With DFT (r2SCAN), we obtain for tetragonal Sc2InGe2 [P4/mbm, no. 127] a volume of 20 Å³/atom.

Calculations on Nb3Bi2 [R-3m] with DFT (r2SCAN) yield a volume of 22 Å³/atom.

Calculations on monoclinic Zn3Si2P4Te [C2, no. 5] with r2SCANh yield a volume of 20 Å³/atom.

Calculations on tetragonal NdHf3S6 [I4_1/amd, no. 141] with DFT (r2SCAN) yield a volume of 22 Å³/atom.

Calculations on cubic WFe2Zn [Fm-3m, no. 225] (nonmagnetic calculation) with DFT (r2SCAN) yield a volume of 12 Å³/atom.

Calculations on MoSiP3 [P-3m1] with rev-vdW-DF2 yield a volume of 18 Å³/atom.

Calculations on tetragonal HgAl2SiAs4 [P-42m, no. 111] with r2SCAN+rVV10 yield a volume of 23 Å³/atom.

Calculations on rhombohedral Ni2PdPtO6 [R3, no. 146] with r2SCAN+U yield a volume of 10 Å³/atom.

With r2SCAN+rVV10, we obtain for orthorhombic ZnSiAs2 (zinc silicon arsenide) [I2_12_12_1, no. 24] a volume of 21 Å³/atom.

Calculations on tetragonal Li4NiH4 [P4_2/n, no. 86] with DFT (r2SCAN) yield a volume of 8 Å³/atom.

Calculations on MgCoAlO4 [Imma] with r2SCAN+U yield a volume of 9 Å³/atom.

Experiment gives SrMoO4 (I41/a) a volume of 14.64 Å³/atom (298 K, diffraction). With hybrid DFT (HSE06), we obtain for scheelite-type strontium molybdate [I4_1/a, no. 88] a volume of 15 Å³/atom.